Calculated properties

formula, space group, case, functional, remark, result, observed
chalcopyrite AgAlS2, -, -2% (100) biaxial strain, PBEsol+D3, -, computed min. direct gap 2.133 eV, "unstrained AgAlS2 (I-42d): band gap 3.13 eV (single crystal, room-temperature gap)"
SnTeS4, P-1, -1% (100) biaxial strain, HSE06+D3(BJ), -, computed min. direct gap 1.454 eV, -
In4Ga3AlSb8, P-4m2, -, r2SCAN0, -, computed min. direct gap 1.239 eV; median photon energy hν for optical transitions 4.493 eV, -
pyrolusite (MnO2), -, +0.75% (001) biaxial strain, r²SCAN, -, computed min. direct gap 0.356 eV, unstrained MnO2 (P42/mnm): band gap 0.26 eV (powder)
C8H4Cl2N2, C2/c, at p = 2 GPa, HSE06+D3(BJ), -, computed min. direct gap 3.356 eV; hole effective mass (harmonic mean over directions) 1.420 m_0, -
LiCuSO4, I-4, -, GGA-PBEsol, -, computed min. direct gap 1.877 eV, -
Cd5S3Te2, Imm2, -0.75% (010) biaxial strain, DFT-LDA, doubtful: the gap is so narrow that the bands may be crossed or inverted, computed min. direct gap 0.149 eV, -
KLuO2, R-3m, -, DFT-LDA, -, computed min. direct gap 3.583 eV, -
CaMgHg2Zn3S7, Cm, at p = 1.5 GPa, HSE, -, computed min. direct gap 2.462 eV, -
Zr27O49, P3m1, -0.8% (11-20) biaxial strain, r²SCAN, -, computed min. direct gap 0.452 eV, -
Sn2CdZnSe4, I-42m, -, HSE, -, computed min. direct gap 0.940 eV, -
YbHOSe, P21/m, -, EV93, 4f levels left out, computed min. direct gap 3.282 eV, -